{"formula": "PtNO2F6", "sg": "Cmmm", "case": "at 2 GPa", "xc": "r2SCAN+D3(BJ)", "lattice constant a [Å]": 6.332, "lattice constant b [Å]": 6.782, "lattice constant c [Å]": 5.464, "density [g/cm³]": 5.025, "mean distance to the nearest neighbour [Å]": 1.669, "shortest distance from O to its first shell of neighbours [Å]": 1.130}
{"formula": "Pt", "sg": "R-3m", "case": "+1% biaxial strain in the (0001) plane", "xc": "r²SCAN", "lattice constant a [Å]": 2.775, "lattice constant c [Å]": 20.89, "density [g/cm³]": 20.92, "mean distance to the nearest neighbour [Å]": 2.775, "shortest distance from Pt to its first shell of neighbours [Å]": 2.775, "longest distance from Pt to its first shell of neighbours [Å]": 2.838, "experimental value": "unstrained Pt (fc cubic, Fm-3m): density 21.5 g/cm³ (293 K)"}
{"formula": "Ni3Te4", "sg": "R-3m", "case": "at 5 GPa", "xc": "r²SCAN", "lattice constant a [Å]": 3.709, "lattice constant c [Å]": 33.97, "density [g/cm³]": 8.449, "mean distance to the nearest neighbour [Å]": 2.557, "shortest distance from Te to its first shell of neighbours [Å]": 2.510, "longest distance from Te to its first shell of neighbours [Å]": 2.646}
{"formula": "V2MnSn5Si", "sg": "C2", "case": "under biaxial strain of +3.6% in the (001) plane", "xc": "r²SCAN", "lattice constant a [Å]": 5.577, "lattice constant b [Å]": 9.443, "lattice constant c [Å]": 6.982, "density [g/cm³]": 7.031, "mean distance to the nearest neighbour [Å]": 2.666, "shortest distance from Mn to its first shell of neighbours [Å]": 2.473}
{"formula": "Ag2InBi3", "sg": "Amm2", "case": "under biaxial strain of +1.5% in the (001) plane", "xc": "r²SCAN", "lattice constant a [Å]": 3.498, "lattice constant b [Å]": 5.172, "lattice constant c [Å]": 17.84, "density [g/cm³]": 9.852, "mean distance to the nearest neighbour [Å]": 2.999, "shortest distance from Bi to its first shell of neighbours [Å]": 3.015}
{"formula": "PbMg2Se2Te", "sg": "P3m1", "xc": "r²SCAN", "lattice constant a [Å]": 4.108, "lattice constant c [Å]": 10.34, "density [g/cm³]": 5.949, "mean distance to the nearest neighbour [Å]": 2.853}
{"formula": "Y2Re2CSi2", "sg": "C2/m", "case": "at 12 GPa", "xc": "r²SCAN", "lattice constant a [Å]": 10.65, "lattice constant b [Å]": 3.904, "lattice constant c [Å]": 6.744, "density [g/cm³]": 9.177, "mean distance to the nearest neighbour [Å]": 2.247, "shortest distance from Si to its first shell of neighbours [Å]": 2.412}
{"formula": "CoIn8", "sg": "P-62m", "case": "under biaxial strain of +1.5% in the (0001) plane", "xc": "r²SCAN", "lattice constant a [Å]": 7.908, "lattice constant c [Å]": 3.939, "density [g/cm³]": 7.608, "mean distance to the nearest neighbour [Å]": 2.825, "shortest distance from In to its first shell of neighbours [Å]": 2.713, "longest distance from In to its first shell of neighbours [Å]": 3.231}
{"formula": "Cd3Zn2STe4", "sg": "Cm", "xc": "HSE06", "lattice constant a [Å]": 14.66, "lattice constant b [Å]": 4.421, "lattice constant c [Å]": 10.82, "density [g/cm³]": 5.494, "mean distance to the nearest neighbour [Å]": 2.616, "β of the conventional cell [°]": 119.4}
{"formula": "TaNbO5", "sg": "Pm", "xc": "r²SCAN", "lattice constant a [Å]": 3.842, "lattice constant b [Å]": 3.858, "lattice constant c [Å]": 6.798, "density [g/cm³]": 6.067, "mean distance to the nearest neighbour [Å]": 1.925, "β of the conventional cell [°]": 106.0}
{"formula": "C7H5NO5", "sg": "P-1", "xc": "HSE06+D3", "remark": "doubtful: two programs disagree under rVV10", "lattice constant a [Å]": 5.087, "experimental value": "a = 5.123, b = 8.776, c = 9.268 Å (120 K, X-ray diffraction, on the paper's own axes)"}
{"formula": "CsScS2", "sg": "P6_3/mmc", "case": "at 0.5 GPa", "xc": "HSE06", "lattice constant a [Å]": 3.865, "lattice constant c [Å]": 15.79, "density [g/cm³]": 3.934, "mean distance to the nearest neighbour [Å]": 2.817, "shortest distance from Cs to its first shell of neighbours [Å]": 3.405, "longest distance from Cs to its first shell of neighbours [Å]": 3.405}